Simulation summary

Q: What does r2SCAN give for SrMgVN3 (P21, #4)?
A: The formation energy from the elements is -1.2 eV atom⁻¹.

Q: What does PBE give for Gd2FeB6 (Pmma, #51)?
A: The modulus of rigidity (G) is 144.3 GPa and the Young's modulus E is 342 GPa.

Task: estimate the two-component LDA result for Na2BeGeO4 (I-4) (vacancy: Na1).
Answer: lifetime of delocalized positrons in the perfect lattice 162 ps and share of the positron within 2 Å of the missing Na1 72 %

Experiment gives ZrSiO4 (I41/amd) a density of 4.7 g/cm³ (α).
Q: What does r2SCAN give for zircon-type ZrSiO4?
A: The ρ_calc is 4.63 g cm⁻³, the energy above the lowest-energy combination of other phases is -40 meV/atom and the cohesive energy is 7.04 eV atom⁻¹.

Q: What does r²SCAN+rVV10 give for GdBiI6 (R3, #146)?
A: The magnetic moment is 0.9 Bohr magnetons per atom.

Q: What does PBE give for Cu4FeS10 (C2/m, #12)?
A: The formation energy from the elements is -0.1 eV atom⁻¹.

Task: estimate the r²SCAN+rVV10 result for CsKSe (P63/mmc, #194).
Answer: ρ_calc 3.95 g cm⁻³, energy above the lowest-energy combination of other phases 33 meV/atom and cohesive energy 2.77 eV atom⁻¹

Q: What does r2SCAN give for Gd2TlN (P63/mmc)?
A: The mean atomic volume is 22 Å^3/atom.

Q: What does r2SCAN give for Ru2Be2Si (I4/mmm, #139)?
A: The mean atomic volume is 11 Å^3/atom.

Task: estimate the r²SCAN+D4 result for Ge2SbTe2 (R-3m, #166).
Answer: formation energy from the elements 0.0 eV atom⁻¹

Task: estimate the PBE result for CaSc5Al2 (Amm2, #38).
Answer: mean atomic volume 23 Å^3/atom

Task: estimate the RPBE against the same mixture result for Sr2Ac6O11 (R-3m, #166) (compare: mixture).
Answer: RPBE energy relative to the mixture of competing phases 32 meV/atom

Q: What does r²SCAN+rVV10 give for Tl2PdBr5Cl (I4mm, #107)?
A: The mean atomic volume is 29 Å^3/atom.

Task: estimate the r²SCAN+rVV10 result for Ba2AgAlS4 (P-1).
Answer: mean atomic volume 25 Å^3/atom

Q: What does r2SCAN give for ZnFe2Se4 (I-4, #82)?
A: The ρ_calc is 4.91 g cm⁻³ and the cohesive energy is 3.46 eV atom⁻¹.

Experimentally, SrTiO3 (Pm-3m) has a volume of 11.91 Å³/atom (diffraction).
Task: estimate the r2SCAN result for SrTiO3 (R3m).
Answer: mean atomic volume 12 Å^3/atom

Task: estimate the PBEsol+U+V (U and V by linear response) result for K3Fe4S6 (C2/m, #12) (element: Fe).
Answer: Eg (PBEsol+U+V) 1.63 eV

Measurements on CaTiO3 (Pnma) find a volume of 11.17 Å³/atom (diffraction).
Task: estimate the PBE result for orthorhombic calcium titanium trioxide.
Answer: mean atomic volume 11 Å^3/atom

Task: estimate the r2SCAN result for Cs2KAgCl6 (Fm-3m).
Answer: magnetic moment 0.0 Bohr magnetons per atom

Q: What does r²SCAN+rVV10 give for TlHgF2 (C2/m, #12)?
A: The mean atomic volume is 19 Å^3/atom.

Q: What does r2SCAN give for PbW3O9 (Cmcm, #63)?
A: The ρ_calc is 8.28 g cm⁻³, the energy above the lowest-energy combination of other phases is 15 meV/atom, the cohesive energy is 6.18 eV atom⁻¹ and the N(EF) is 0.18 per eV per atom.

Task: estimate the HSE06 result for KPrSiS4 (P21) (remark: 4f levels left out).
Answer: computed VBM–CBM gap 3.6 eV

Task: estimate the HSE06 result for CsMgBr3 (caesium magnesium bromide) (P63/mmc, #194).
Answer: computed direct band gap 5.47 eV

Q: What does r2SCAN give for Ce2N2Se (P-3m1, #164)?
A: The formation energy from the elements is -1.9 eV atom⁻¹.

Q: What does HSE06 give for KCaBi (P4/nmm, #129)?
A: The computed direct band gap is 1.56 eV.

Task: estimate the r²SCAN+U result for Ba2MnNbO6 (I4/mmm).
Answer: mean atomic volume 13 Å^3/atom

Q: What does r²SCAN+rVV10 give for K8Li8Cd3S11 (R3m, #160)?
A: The mean atomic volume is 23 Å^3/atom.

Q: What does r2SCAN give for Mn2PdAu2 (I4/mmm, #139)?
A: The mean atomic volume is 16 Å^3/atom.

Q: What does HSE06 give for Cs3PtH (Pm-3m, #221)?
A: The computed VBM–CBM gap is 1.9 eV.

Task: estimate the r2SCAN result for CeFe3Rh12 (P4/mmm).
Answer: ρ_calc 11.24 g cm⁻³, cohesive energy 5.42 eV atom⁻¹ and N(EF) 0.865 per eV per atom

Task: estimate the PBE result for Sc2Ta3C5 (R-3m, #166).
Answer: computed VBM–CBM gap 0.0 eV

Q: What does r2SCAN give for Ca2FeTiO6 (P-1)?
A: The mean atomic volume is 11 Å^3/atom.